- ordered Sn0.5Ge0.5O2 [P2_12_12], (0 1 0) surface, 10.2 Å film: HSE06@PBE VBM depth below vacuum 8.84 eV
- ordered Si0.5Ge0.5 [Ama2], (1 0 0) surface, 7.8 Å film, hydrogen-capped: DFT (r2SCAN) VBM depth below vacuum 4.71 eV
- Zr2SSe2Te, sheet: HSEsol VBM depth below vacuum 5.57 eV
- CdCl2 [R-3m], sheet, 2 layers: r2SCAN+D3(BJ) VBM depth below vacuum 8.35 eV
- SnSSe [P63mc], sheet, 2 layers: rev-vdW-DF2 (remark: doubtful) VBM depth below vacuum 6.58 eV
- BiSbSe3 [R3m], sheet, 3 layers: DFT (LDA) VBM depth below vacuum 5.62 eV
- 1T-SnSe2 [P-3m1], sheet, 2 layers: DFT (LDA) VBM depth below vacuum 6.14 eV
- Ga3PAs2 [Imm2], (1 0 0) surface, 3.9 Å film: DFT-PBE VBM depth below vacuum 5.20 eV
- TaAlO4 [C2/m], (1 0 0) surface, 5.8 Å film: DFT (LDA) VBM depth below vacuum 7.88 eV
- ordered ZnS0.5Se0.5 [R3m], (11-20) surface, 3.9 Å film: DFT-PBE VBM depth below vacuum 5.89 eV
- ordered Ga0.5Al0.5As [C2], (1 0 0) surface, 8.1 Å film: PBE0@PBE VBM depth below vacuum 5.92 eV
- MgCaF4 [Cmmm], (0 1 0) surface, 3.6 Å film: PBE+D3 VBM depth below vacuum 6.85 eV
- α-GeS, sheet, 2 layers: vdW-DF-cx VBM depth below vacuum 5.03 eV [experiment: GeS (orthorhombic layered, Pnma): ionisation energy 5.74 eV (XPS)]
- cubic double perovskite NbYBa2O6, (1 1 0) surface, 8.9 Å film: DFT-PBEsol VBM depth below vacuum 5.36 eV
- Mg2SnSiN4 [I-4], (100) surface, 4.7 Å film: PBE+D3 VBM depth below vacuum 4.24 eV
- Al2GaAs3 [I-4m2], (1 0 0) surface, 4.0 Å film: DFT-PBEsol VBM depth below vacuum 5.53 eV
- InScO3 [R-3], (0001) surface, 19.4 Å film: DFT-PBEsol VBM depth below vacuum 6.13 eV
- HfZrO4 [P21], (001) surface, 5.3 Å film: DFT-PBE VBM depth below vacuum 4.63 eV
- ZrO2 [P42/nmc], (100) surface, 5.3 Å film: DFT (LDA) VBM depth below vacuum 4.88 eV
- hexagonal La2O3 [P-3m1], (0001) surface, 12.1 Å film: DFT-PBEsol VBM depth below vacuum 5.54 eV
- MgZnSe2 [P63mc], (10-10) surface, 7.2 Å film: DFT-PBE VBM depth below vacuum 5.89 eV
- SnSi2 [I-4m2], (1 0 0) surface, 4.1 Å film, hydrogen-capped: SCAN VBM depth below vacuum 5.03 eV
- Si, (1 1 0) surface, 7.7 Å film, hydrogen-capped: WC VBM depth below vacuum 4.74 eV
- ZnMgSSe [P3m1], (11-20) surface, 4.1 Å film: DFT-PBE VBM depth below vacuum 6.32 eV